DFT results

With PBE+U, we obtain for lanthanum titanium chromium oxide (La4TiCr2O12) (space group R-3) an E_form of -3.28 eV per atom. Calculations on PbSnSSe (space group P21/m) with PBEsol yield a relative energy E_rel (reference: P2/m ordering) of -10.42 meV atom⁻¹. Calculations on BaZrO2Se (space group P4/mmm) (at 2.5 GPa) with PBEsol yield a volume per atom of 18.8 Å3/atom. With LDA, we obtain for zirconium nitride (ZrN) (space group P63/mmc) a C44 of 137.1 GPa, a Poisson's ratio (Voigt–Reuss–Hill average) of 0.249, a polycrystalline longitudinal sound velocity of 8.161 km s⁻¹, an isotropic aggregate V_S of 4.715 km s⁻¹ and a Debye temperature derived from elastic moduli of 688.1 K. In experiments on ZrN (B1, Fm-3m), the Debye temperature is 515 K (calorimetric, computed per mole of metal atoms, not per mole of all atoms, low-temperature specific heat). In experiments on ZrN (Fm-3m), the Poisson's ratio is 0.25. With PET-OMAD-S (machine-learned potential), we obtain for Ba (space group Im-3m) a volume per atom of 58.3 Å3/atom. In experiments on Ba (Im-3m), the volume is 63.44 Å³/atom (300 K, diffraction). Calculations on silver selenide (AgSe) (space group F-43m) with PET-MAD-S 1.6 (machine-learned potential) yield a volume per atom of 25.7 Å3/atom. Calculations on zirconium iodide (ZrI4) (space group P2/c) (P = 6 GPa) with PBE+D3(BJ) yield a harmonic average of the effective mass of holes over crystal directions of 0.363 m_0. Calculations on CuZr2 (space group I4/mmm) with r2SCAN yield a mean density of states in a window of roughly ±0.2 eV centred on E_F of 0.542 states/eV per atom and a ⟨v_F⟩ of 4.146 10⁵ m/s.